HSE gives InGa3PSb2As (Pmm2, orthorhombic) a calculated minimum direct band gap of 0.473 eV.
SG4 predicts that FrK2F3 (P-3m1, trigonal) ([0001] axis strained uniaxially by +2.4%) has a calculated minimum direct band gap of 5.295 eV.
r2SCAN+D3(BJ)-ATM gives tetradymite-type Bi2Te2Se (R-3m) (-1.5% uniaxial strain along [1-100]) a calculated minimum direct band gap of 0.616 eV. As measured, unstrained Bi2Te2Se (R-3m) has a band gap of 0.3 eV.
MGGAC gives Al3BP3As (Pmm2) (-0.5% biaxial strain in the (001) plane) a calculated minimum direct band gap of 1.586 eV.
PBEsol0 gives B2Ga2Al3Sb7 (R3m, rhombohedral) a calculated minimum direct band gap of 0.748 eV.
DD-PBE0+SOC gives BaS3 (barium trisulfide) (Aea2, orthorhombic) ([010] axis strained uniaxially by +1.2%) a calculated minimum direct band gap of 2.653 eV. As measured, BaS3 (P-421m) has an optical gap of 2.6 eV (give or take 0.1, at room temperature, from a Tauc plot of transmittance, on a polycrystalline film).
SOGGA predicts that NbTe2H (R3m, rhombohedral) has a calculated minimum direct band gap of 1.393 eV.
HSEsol gives RhBr3 (C2/m) (at 2 GPa) a calculated minimum direct band gap of 2.515 eV.
HSE predicts that MgZn2Se3 (I-4m2) has a calculated minimum direct band gap of 2.757 eV.
LC-ωPBE predicts that ZrS3 (zirconium trisulfide) (P2_1/m, monoclinic) ([100] axis strained uniaxially by +1.5%) has a calculated minimum direct band gap of 6.907 eV. As measured, unstrained ZrS3 (ZrSe3 type, P21/m) has a smallest direct gap of 2.57 eV (single crystal, E perpendicular to b, optical absorption).
HSE12s predicts that wolframite indium tantalate (P2/c, monoclinic) ((001) biaxial strain, ε = +1%) has a calculated minimum direct band gap of 5.894 eV, an E_strain of 2.354 meV/atom and a mean in-plane normal stress in the tension-positive convention of 3.116 GPa.
r²SCAN gives LiCa2PSe (P4/mmm, tetragonal) ((001) biaxial strain, ε = -3%) a calculated minimum direct band gap of 1.778 eV.